Computed values

trigonal Be$_{4}$Hg$_{2}$S$_{3}$Se$_{3}$ (No. 156)
functional: vdW-DF3-opt2
theoretical band gap: 0.79 eV

Sn6SiO8 (F-43m)
functional: MS-PBEl
theoretical band gap: 1.54 eV

1T-HfS$_{2}$ (No. 164)
functional: HSE06+D3(BJ)
theoretical band gap: 1.84 eV
experiment: band gap 1.96 eV (n-type)

orthorhombic Be$_{2}$Hg$_{2}$STe$_{3}$ (No. 25)
functional: HISS
theoretical band gap: 1.33 eV

Co2NiGe2 (R3m), +0.8% uniaxial strain along [11-20]
functional: hybrid DFT (HSE06)
theoretical band gap: 0.00 eV

RhCo3Pt2 (P2/m)
functional: DFT (r2SCAN)
theoretical band gap: 0.00 eV

rhombohedral HfO$_{6}$SiSn$_{2}$ (No. 146), biaxial ε$_{∥}$ = -1%, (0001) plane
functional: evGW0@r²SCAN
theoretical band gap: 3.33 eV

tetragonal Ge$_{2}$Ti$_{2}$VZr (No. 115)
functional: HSEsol
theoretical band gap: 0.00 eV

orthorhombic IrNb$_{2}$Ru$_{5}$ (No. 38)
functional: DFT (r2SCAN)
theoretical band gap: 0.00 eV

Al2GeSe (I-42d), +3% biaxial strain in the (001) plane
functional: hybrid DFT (HSE06)
theoretical band gap: 1.80 eV

GaAlNAs (P2221), +2% biaxial strain in the (010) plane, other dimensions held
functional: N12-SX
theoretical band gap: 0.00 eV

tetragonal AgCu$_{2}$O$_{4}$Sb (No. 121)
functional: hybrid DFT (HSE06)
theoretical band gap: 0.15 eV

trigonal Mo$_{6}$Ta$_{2}$W (No. 162)
functional: HSE12s+SOC
theoretical band gap: 0.00 eV

bismite (Bi$_{2}$O$_{3}$), at a pressure of 10 GPa
functional: SCAN+rVV10
theoretical band gap: 2.26 eV
experiment: Bi2O3 (α, monoclinic, P21/c) at ambient pressure: band gap 2.85 eV

K2MgGeSe3S (Cm)
functional: DFT (r2SCAN)
theoretical band gap: 2.55 eV

triclinic Po$_{3}$S$_{4}$Se$_{2}$ (No. 1)
functional: r²SCANh
theoretical band gap: 1.52 eV

GaAlN2 (P4/mmm), at 3 GPa
functional: WC
theoretical band gap: 1.08 eV

tetragonal CaMgTe$_{2}$ (No. 123)
functional: hybrid DFT (HSE06)
theoretical band gap: 0.74 eV

triclinic AgInMnS$_{3}$ (No. 1), biaxial ε$_{∥}$ = -1%, (001) plane
functional: hybrid DFT (HSE06)
theoretical band gap: 1.75 eV

hexagonal AgAlTi (No. 194)
functional: DFT (PBEsol)
theoretical band gap: 0.00 eV

rhombohedral MgPb$_{2}$S$_{5}$Sn$_{2}$ (No. 160)
functional: hybrid DFT (HSE06)
remark: doubtful
theoretical band gap: 0.37 eV

HfNb (Fd-3m)
functional: hybrid DFT (HSE06)
theoretical band gap: 0.00 eV
experiment: HfNb (phase not stated): band gap 0 eV (a metal, no gap)

orthorhombic GeSnZr$_{4}$ (No. 74)
functional: DFT (PBEsol)
theoretical band gap: 0.00 eV

tetragonal AgAl$_{2}$NiRu (No. 107)
functional: v2-sregTM
theoretical band gap: 0.00 eV

orthorhombic Co$_{2}$Ni$_{3}$RhSc$_{6}$ (No. 71)
functional: HSEsol
theoretical band gap: 0.00 eV

monoclinic KLa$_{2}$O$_{6}$Ru (No. 12)
functional: LAK
remark: not the ground state
theoretical band gap: 1.58 eV

rhombohedral Bi$_{2}$Se$_{3}$ (No. 166), -4.5% [0001] uniaxial strain, lateral dimensions fixed
functional: HSE06+D3(BJ)
theoretical band gap: 0.34 eV
experiment: unstrained Bi2Se3 (rhombohedral alpha, R-3m): band gap 0.35 eV

cubic CaF$_{6}$Pb (No. 225), at a pressure of 4 GPa
functional: hybrid DFT (HSE06)
theoretical band gap: 6.36 eV

pseudocubic P$_{4}$Si$_{3}$ (No. 215)
functional: HSEsol
theoretical band gap: 0.97 eV

RbK2H2F (I4/mmm), +0.75% biaxial strain in the (001) plane
functional: M08-SO
theoretical band gap: 6.65 eV

cubic Au$_{3}$Te$_{4}$V (No. 215)
functional: hybrid DFT (HSE06)
theoretical band gap: 1.01 eV

Mg3Zn2S5 (I-4m2)
functional: DFT (r2SCAN)
theoretical band gap: 3.36 eV